ordered NaIn0.5Al0.5Se2 in I-4 | r2SCAN | atomic volume: 28 Å³/atom
tetragonal zircon bismuth orthovanadate, [001] axis strained uniaxially by +0.75% | r2SCAN | atomic volume: 14 Å³/atom [measured: unstrained BiVO4 (I41/amd): volume = 14.63 Å³/atom (diffraction)]
yttrium scandium oxide Y3ScO6 in R-3 | r2SCAN | atomic volume: 14 Å³/atom
barium platinum nickel oxide Ba2PtNiO6 in Fm-3m | SCAN (remark: doubtful: it includes the strain energy of another functional's geometry) | E_f: -1.8 eV per atom